* As₂SeTe₂ in R-3m: PBE+D4 (remark: doubtful: the gap is so narrow that the bands may be inverted) effective mass of electrons 0.07 mₑ
* K₂TeOF₄ in Cmcm: PBE+D3 effective mass of electrons 1.52 mₑ
* Bi₄Mg₄SrBa in P-3m1, under uniaxial strain of +1.2% in the [1-100] direction: GGA-PBE effective mass of electrons 0.03 mₑ
* In2PAs in P3m1: GGA-PBE (remark: doubtful: the gap is so narrow that the bands may be inverted) effective mass of electrons 0.03 mₑ
* MoWS₄ in R3m, under biaxial strain of +2.25% in the (0001) plane: PBE+D3(BJ) effective mass of electrons 0.61 mₑ
* Cd₂Mg₂SSeTe₂ in Pmm2, ε_biax = +1% in the (001) plane, all other strains zero: GGA-PBEsol effective mass of electrons 0.13 mₑ
* rutile nickelous fluoride: GGA-PBEsol effective mass of electrons 2.04 mₑ
* NbTaAg₂O₆ in R3: GGA-PBEsol effective mass of electrons 0.60 mₑ
* InAlYN₃ in P3m1: DFT-LDA effective mass of electrons 0.42 mₑ
* SrBaF₂Cl₂ in R-3m: GGA-PBEsol effective mass of electrons 1.04 mₑ
* Ga4AlN5 in I-4m2, -0.75% biaxial strain in the (100) plane: GGA-PBE effective mass of electrons 0.19 mₑ
* GeSi₃O₈ in C2/m: PBE+D3(BJ) effective mass of electrons 0.42 mₑ
* YInGaN3 in C2/m, on the lattice of YInAlN3: GGA-PBE effective mass of electrons 0.13 mₑ
* SnPbO3 in Amm2, -1.2% biaxial strain in the (001) plane: GGA-PBEsol effective mass of electrons 0.27 mₑ
* Si2N2O in Cmc21, -1% uniaxial strain along [001]: MS2 effective mass of electrons 0.45 mₑ
* Mg₅PbSe₆ in P3m1: GGA-PBE effective mass of electrons 0.99 mₑ
* beta-silicon(IV) bromide: r²SCAN+rVV10 effective mass of electrons 0.68 mₑ
* monoclinic hafnium(IV) oxide in P2₁/c, +1.8% [100]/[010] shear strain: GGA-PBE effective mass of electrons 1.45 mₑ
* AlIn₃PAs₃ in P3m1: GGA-PBEsol (remark: doubtful: the gap is so narrow that the bands may be inverted) effective mass of electrons 0.03 mₑ
* monoclinic GaInO₃, under biaxial strain of +1.6% in the (001) plane: GGA-PBEsol effective mass of electrons 0.20 mₑ
* Mo₃WS₂Se₆ in Cm, under biaxial strain of -4.5% in the (100) plane: GLLB-SC (remark: doubtful) effective mass of electrons 0.45 mₑ
* chalcopyrite cadmium silicon diarsenide in I-42d: GGA-PBEsol effective mass of electrons 0.05 mₑ
* lead(II) titanate in Pm-3m, at the lattice parameters of PbZrO₃: GGA-PBE (remark: doubtful) effective mass of electrons 0.79 mₑ
* Sn₃S₄Se₂ in P-3m1: optB88-vdW (remark: doubtful) effective mass of electrons 0.36 mₑ
* Ba₆SiGeO₁₀ in I-42m, under biaxial strain of +1% in the (110) plane: GLLB-SC effective mass of electrons 0.55 mₑ
* Ag₂MgSiS₄ in I-4: PBE+D3(BJ) effective mass of electrons 0.23 mₑ
* CSiO₄ in P-3m1: GGA-PBE (remark: doubtful) effective mass of electrons 0.42 mₑ
* hexagonal caesium magnesium chloride in P6₃/mmc, under uniaxial strain of +0.75% in the [0001] direction: GGA-PBE effective mass of electrons 0.38 mₑ
* cadmium thiogallate (CdGa₂S₄): GGA-PBEsol effective mass of electrons 0.21 mₑ; vs observed: electron mass = 0.19 m_e (single crystal, in the basal plane, 10 K, analysis of measured exciton spectra)
* tetragonal LaVO4 in I41/amd, +2% biaxial strain in the (100) plane: r²SCAN effective mass of electrons 1.26 mₑ
* Sc₄AsN₃ in Cm: r²SCAN effective mass of electrons 0.88 mₑ
* NbTaSb₂O₁₀ in Pm: GGA-PBEsol effective mass of electrons 0.54 mₑ